Simulation summary

PBEsol predicts that Nb [No. 227] has an atomic volume of 18 Å³ per atom. When Nb (Im-3m) is measured, the volume is 17.98 Å³/atom (diffraction).

LC-ωPBE predicts that Ga6NP4As [R3] has an atomic volume of 18 Å³ per atom.

PET-MAD-S 1.6 (machine-learned potential) predicts that Al₂In₃Ga₃N₈ [No. 156] has an atomic volume of 13 Å³ per atom.

MS-PBEl gives Ni₃PdTl₈ [No. 221] an atomic volume of 22 Å³ per atom.

TM predicts that WFe₄ [No. 139] has an atomic volume of 12 Å³ per atom.

r2SCAN predicts that In₅AlAs₂Sb₄ [No. 156] (+2% biaxial strain in the (0001) plane) has an atomic volume of 33 Å³ per atom.

PET-MAD-S 1.6 (machine-learned potential) predicts that delta-AuSn [P63/mmc] has an atomic volume of 23 Å³ per atom. In experiments on it, the volume is 22.35 Å³/atom (diffraction).

PET-MAD-S 1.6 (machine-learned potential) gives Mg₂Zn₄SeS₄Te [No. 143] an atomic volume of 23 Å³ per atom.